Computed values

trigonal PdBrCl (P3m1); HSE06 hybrid DFT; computed Eg^dir 2.37 eV
tetragonal SnK2Te5 (I4/mcm); r2SCAN+rVV10; computed Eg^dir 0.77 eV
orthorhombic BeLa2O4 (Pnma); r2SCAN meta-GGA; computed Eg^dir 4.22 eV
Lu2O2S (P-3m1); HSE06 hybrid DFT; computed Eg^dir 4.26 eV [measured: band gap = 4.48 eV (powder, diffuse reflectance)]
orthorhombic TaCuRb2S4 (Fddd); HSE06 hybrid DFT; computed Eg^dir 3.32 eV
KNa(IO3)2 (R3); r2SCANh; computed Eg^dir 4.20 eV; ρ_calc 4.04 g/cm^3
rhombohedral Mo2PbTl2O8 (R-3m); HSE06 hybrid DFT; computed Eg^dir 4.37 eV
hexagonal BaKAs (P63/mmc); r2SCAN+rVV10; computed Eg^dir 1.09 eV
monoclinic BeLiN (P21/c); r2SCAN meta-GGA; computed Eg^dir 2.60 eV
orthorhombic InPb2TlS4 (Cmmm); HSE06 hybrid DFT; computed Eg^dir 1.17 eV
trigonal In3PS2 (P3m1); HSE06 hybrid DFT; computed Eg^dir 1.14 eV
Tc3SnAs6 (Cmce); HSE06 hybrid DFT; computed Eg^dir 1.16 eV
orthorhombic SrPbC2N4 (Pmc21); HSE06 hybrid DFT; computed Eg^dir 3.65 eV
CsSnCl3 (Pna21); r2SCAN meta-GGA; computed Eg^dir 3.61 eV [measured: CsSnCl3 (cubic perovskite, Pm-3m): band gap = 2.83 eV (powder, 300 K, UV-visible diffuse reflectance)]
hexagonal TaNaO2 (P63/mmc); r2SCAN meta-GGA; computed Eg^dir 1.92 eV
SbAsO3 (R3m); HSE06 hybrid DFT; computed Eg^dir 4.45 eV; ρ_calc 3.70 g/cm^3
wurtz-stannite CdLi2GeO4; HSE06 hybrid DFT; computed Eg^dir 4.34 eV
LiNbO3-type zinc metagermanate (R3c); HSE06 hybrid DFT; computed Eg^dir 3.72 eV; ρ_calc 6.53 g/cm^3
NaLi2H3 (Immm); HSE06 hybrid DFT; computed Eg^dir 4.40 eV
cubic InNiTiLi (F-43m); HSE06 hybrid DFT; computed Eg^dir 1.29 eV
rhombohedral Sc2LiNaO4 (R-3m); HSE06 hybrid DFT; computed Eg^dir 6.52 eV
HgZn3Se4 (P-43m); HSE06 hybrid DFT; computed Eg^dir 1.61 eV
triclinic H4F7N (P1); HSE06 hybrid DFT; computed Eg^dir 9.07 eV
ZnTeO4 (P2/c); HSE06 hybrid DFT; computed Eg^dir 3.22 eV; ρ_calc 6.35 g/cm^3; energy above the convex hull of competing phases -14 meV/atom